DFT results

hafnium orthosilicate (space group No. 69) (under biaxial strain of +2.4% in the (100) plane, other dimensions fixed) was studied in PBEsol, where its average nearest-neighbor distance equals 1.744 Å, its shortest center-to-vertex distance in the Hf coordination polyhedron equals 1.930 Å and its distance from Hf to its farthest first-shell neighbor equals 1.966 Å.

delafossite InCuO₂ (space group No. 166) (1.5 GPa) was studied in AM05 (remark: doubtful), where its hole effective mass m_h* harmonically averaged over directions equals 3.506 m₀.

LiAuO (space group I4/mmm) was studied in MACE-MPA-0+D3(BJ) (machine-learned potential), where its incompressibility equals 80 GPa.

Within PBE, ZrSnO₄ (space group No. 65) is found to have a mass per unit volume of 5.934 g/cm³, an average nearest-neighbor distance of 2.095 Å, a lattice constant a of 6.857 Å, a cell parameter along the b axis of 6.923 Å, a lattice constant c of 3.230 Å and an average of the 6 shortest interatomic distances from the Zr site of 2.105 Å.

Within rev-vdW-DF2, GeBi₃SbS₇ (space group No. 156) (-3% (0001) biaxial strain) is found to have a hole effective mass m_h* harmonically averaged over directions of 0.440 m₀, an E_strain of 15.22 meV per atom and a direction-averaged in-plane stress σ_ip (positive for tension) of -3.315 GPa.

Li₂PbSbBi (space group No. 99) was studied in PET-OMAD-S (machine-learned potential), where its formation energy from the elements equals -0.11 eV per atom.

Within HSE06@PBE, silicon dioxide (space group No. 82) (+1.5% (110) biaxial strain) is found to have a calculated smallest valence-to-conduction band gap at the same k-point of 7.326 eV. In experiments on unstrained SiO2 (P42/mnm), the optical gap is 8.75 eV (single crystal, 290 K, optical absorption threshold).

Within SCAN, Fe₂SbO₅ (space group No. 141) is found to have a magnetization M of 0.00 μB/atom.